{"formula": "rhombohedral KNbO3", "sg": "R3m", "xc": "r2SCAN", "energy above the hull (EAH) [meV per atom]": 0.0, "cohesive energy (E_coh) [eV/atom]": 5.94, "volumetric mass density [g cm⁻³]": 4.59, "lab value": "KNbO3 (orthorhombic, Amm2): density 4.617 g/cm³"}
{"formula": "Ca2Mg5Ag5", "sg": "Pmmm", "xc": "r2SCAN", "ħω_p [eV]": 5.83, "root mean square (RMS) electron velocity on the Fermi surface [×10⁵ m/s]": 7.79, "electrical resistivity times electron MFP [×10⁻¹⁶ Ω m²]": 12.3, "minimum plasma frequency [eV]": 5.09, "maximum plasma frequency [eV]": 6.96, "resistivity × MFP along the best axis [×10⁻¹⁶ Ω m²]": 9.13}
{"formula": "BaNi2SbAs", "sg": "P4/nmm", "xc": "r2SCAN", "atomic volume [Å³ per atom]": 20.5}
{"formula": "SrGaPuO5", "sg": "C2/c", "xc": "r²SCAN shifted to the HSE06 gap", "long-wavelength refractive index": 1.99, "optical permittivity ε_opt": 3.94, "refractive index at a wavelength of 589 nm": 2.06, "long-wavelength birefringence": 0.078, "birefringence Δn at 589 nm": 0.122, "direct-transition absorption onset at α = 1 × 10⁴ cm⁻¹ [eV]": 2.85}
{"formula": "Gd2SiO4(CO3)", "sg": "P-1", "xc": "r2SCAN", "electron occupation of the 5d subshell per gadolinium atom": 1.1, "mean energy of the filled gadolinium 5d states measured from the valence band edge [eV]": -3.33, "electron occupation of the 4f subshell per gadolinium atom": 7.1, "mean energy of the filled gadolinium 4f states measured from the valence band edge [eV]": -2.57, "electron occupation of the 3p subshell per silicon atom": 0.9, "mean energy of the filled silicon 3p states measured from the valence band edge [eV]": -4.05}
{"formula": "Rb3SmY2S6", "sg": "C2/m", "xc": "r²SCAN+rVV10", "mean Bader basin volume V_Bader of Rb [Å^3]": 27.2, "mean Bader basin volume V_Bader of Sm [Å^3]": 17.9, "mean Bader basin volume V_Bader of Y [Å^3]": 14.7, "mean Bader basin volume V_Bader of S [Å^3]": 33.3}
{"formula": "La2IrPdAs2O2", "sg": "P-4m2", "xc": "r2SCAN", "bulk modulus B [GPa]": 94}
{"formula": "MgPdCuGe", "sg": "F-43m", "xc": "r2SCAN", "real part of the dielectric function at 633 nm": 6.2, "ε_2 at 633 nm": 12}
{"formula": "RbKMo2N4", "sg": "I-4", "xc": "r2SCAN", "atomic volume [Å³ per atom]": 18.6}
{"formula": "BaAl2Si2O8", "sg": "P21/c", "xc": "r²SCAN+SOC", "valence-band spin splitting [meV]": 0.00, "α (VB spin splitting) [eV Å]": 0.00, "conduction-band spin splitting Δ_c [meV]": 0.00, "k-linear conduction-band spin-splitting coefficient [eV Å]": 0.00}
{"formula": "TiTa4S8", "sg": "P63/mmc", "xc": "r2SCAN", "atomic volume [Å³ per atom]": 18.3}
{"formula": "Ba2NiPdIn4", "sg": "Amm2", "xc": "r2SCAN", "electron occupation of the 5p subshell per barium atom": 5.9, "Ba 5p-band center vs. E_F (occupied states) [eV]": -13.95, "electron occupation of the 3d subshell per nickel atom": 9.0, "Ni 3d-band center vs. E_F (occupied states) [eV]": -1.43, "electron occupation of the 4d subshell per palladium atom": 9.4, "Pd 4d-band center vs. E_F (occupied states) [eV]": -3.09}
{"formula": "MgSc2V2O8", "sg": "C2", "xc": "r²SCAN+U", "NN V–O separation [Å]": 1.84, "NN Mg–O separation [Å]": 1.98, "NN Sc–O separation [Å]": 2.03}
{"formula": "MnCoRhGa", "sg": "F-43m", "xc": "r2SCAN", "average Mn Bader charge [e]": 0.72, "average Co Bader charge [e]": -0.13, "average Rh Bader charge [e]": -0.96, "average Ga Bader charge [e]": 0.37}
{"formula": "ZnBeS2", "sg": "Pmc21", "xc": "r2SCAN", "bulk modulus B [GPa]": 87}
{"formula": "SrCoNiP2", "sg": "I-4m2", "xc": "r2SCAN", "stiffness coefficient c11 [GPa]": 197, "stiffness coefficient c12 [GPa]": 32.1, "stiffness coefficient c13 [GPa]": 62.1, "stiffness coefficient c33 [GPa]": 103, "stiffness coefficient c44 [GPa]": 50.3, "stiffness coefficient c66 [GPa]": 64.1}
{"formula": "LiCoF4", "sg": "P21/c", "xc": "HSE06", "largest absolute integrated magnetization in any Co atomic sphere [μ_B]": 3.15, "largest absolute integrated magnetization in any F atomic sphere [μ_B]": 0.16, "lab value": "ordered moment 3.62 μB (for Co, at 2 K, by neutron diffraction, on a powder)"}
{"formula": "CrSn2V3(PO4)6", "sg": "P1", "xc": "r²SCAN+U", "electron occupation of the 3d subshell per chromium atom": 4.0, "mean energy of the filled chromium 3d states measured from the valence band edge [eV]": -3.24, "electron occupation of the 5s subshell per tin atom": 1.8, "mean energy of the filled tin 5s states measured from the valence band edge [eV]": -4.36, "electron occupation of the 5p subshell per tin atom": 0.9, "mean energy of the filled tin 5p states measured from the valence band edge [eV]": -4.56}
{"formula": "FeCoB", "sg": "Fmmm", "xc": "r2SCAN", "bulk modulus B [GPa]": 264}
{"formula": "YCo2B2", "sg": "I4/mmm", "xc": "r2SCAN", "imaginary dielectric function ε_2 (interband only) at 0.5 eV": 19, "imaginary dielectric function ε_2 (interband only) at 0.75 eV": 20, "imaginary dielectric function ε_2 (interband only) at 1 eV": 30, "imaginary dielectric function ε_2 (interband only) at 1.25 eV": 24, "imaginary dielectric function ε_2 (interband only) at 1.5 eV": 17, "imaginary dielectric function ε_2 (interband only) at 2 eV": 16}
{"formula": "HfPd4Pt4", "sg": "I4/mmm", "xc": "r2SCAN", "atomic volume [Å³ per atom]": 15.5}
{"formula": "ordered Sc5Ge1.5Si1.5", "sg": "P-62m", "xc": "r2SCAN", "imaginary dielectric function ε_2 (interband only) at 0.5 eV": 26, "imaginary dielectric function ε_2 (interband only) at 0.75 eV": 20, "imaginary dielectric function ε_2 (interband only) at 1 eV": 21, "imaginary dielectric function ε_2 (interband only) at 1.25 eV": 19, "imaginary dielectric function ε_2 (interband only) at 1.5 eV": 24, "imaginary dielectric function ε_2 (interband only) at 2 eV": 20}
{"formula": "LaRh2As2", "sg": "C2/m", "xc": "r2SCAN", "DOS at the Fermi level [per eV per atom]": 0.43}
{"formula": "ordered La3GeSe1.5S0.5", "sg": "C2/m", "xc": "HSE06", "calculated band gap [eV]": 0.00}